DFT results

tetragonal MgRu2Al3 [P4/mmm] was studied in DFT-r2SCAN, where its resistivity ρ at 300 K equals 8.3 μΩ·cm. tetragonal BaIr2As2 [I4/mmm] was studied in DFT-r2SCAN, where its resistivity ρ at 300 K equals 50.7 μΩ·cm. tetragonal LaPt3B [P4mm] was studied in DFT-r2SCAN, where its resistivity ρ at 300 K equals 8.6 μΩ·cm. tetragonal yttrium nickel borocarbide [I4/mmm] was studied in DFT-r2SCAN, where its resistivity ρ at 300 K equals 35.9 μΩ·cm. Experimentally, YNi2B2C (I4/mmm) has a resistivity of 36 μΩ cm (single crystal, 300 K).